Computed values

CdO (P42/mnm) by PBE+D4 → bulk modulus B0 84 GPa; vs measured: CdO (Fm-3m): bulk modulus 140 GPa
ordered Cd0.8Hg0.2Te (#44) by PBE0@PBE → computed direct gap Eg,dir 1.497 eV; vs measured: Cd0.8Hg0.2Te (alloy, F-43m): band gap 1.05 eV (300 K, optical transmission)
In4GaN3As2 (#160), pressure: 5 GPa by DFT (PBE) → lattice parameter a 3.692 Å, length of lattice vector c 47.65 Å, D_calc 6.385 g/cm3, ⟨dNN⟩ 2.230 Å, shortest In–X distance (X in the first shell) 2.136 Å, largest In–ligand distance in the first coordination shell 2.559 Å
HfMoCN (#156), (0001) in-plane biaxial strain of -2% by DFT (PBE) → electronic DOS in a window of about ±0.2 eV centered on the Fermi energy 0.349 states/eV per atom, average band velocity magnitude at EF 3.654 10⁵ m/s
WTiO4 (#65), (001) in-plane biaxial strain of -1.5% by DFT (PBEsol) → electronic DOS in a window of about ±0.2 eV centered on the Fermi energy 0.588 states/eV per atom, energy relative to the unstrained structure 6.971 meV atom⁻¹, average in-plane stress (tensile positive) -6.508 GPa
Ti2NbN3 (#47) by r2SCAN meta-GGA → lattice parameter a 3.037 Å, b-axis length 4.308 Å, length of lattice vector c 9.137 Å, D_calc 6.408 g/cm3, ⟨dNN⟩ 2.137 Å
IrCoSi2 (P21) by PET-OMat-S (machine-learned potential) (remark: without LO-TO splitting) → top zone-centre optical mode 412 cm⁻¹
orthorhombic MgSiN2 (#33), (010) in-plane biaxial strain of +0.5% by PET-OMAD-S (machine-learned potential) → cell volume per atom 10.7 Å³/atom
Mg3Zn2O5 (C2/m), +3% uniaxial strain along [001] by DFT (PBEsol) → conduction-band effective mass 0.28 m_e
VTe2, atomically thin sheet by PW91 → net magnetization 0.00 Bohr magnetons per atom
MgCdSSe (#160) by WC → computed direct gap Eg,dir 1.559 eV
VNiGeSi (Pm) by DFT (PBEsol) → D_calc 6.482 g/cm3, ⟨dNN⟩ 2.350 Å, lattice parameter a 5.544 Å, b-axis length 3.216 Å, length of lattice vector c 6.044 Å, ∠(a, c) of the conventional cell 90.38 °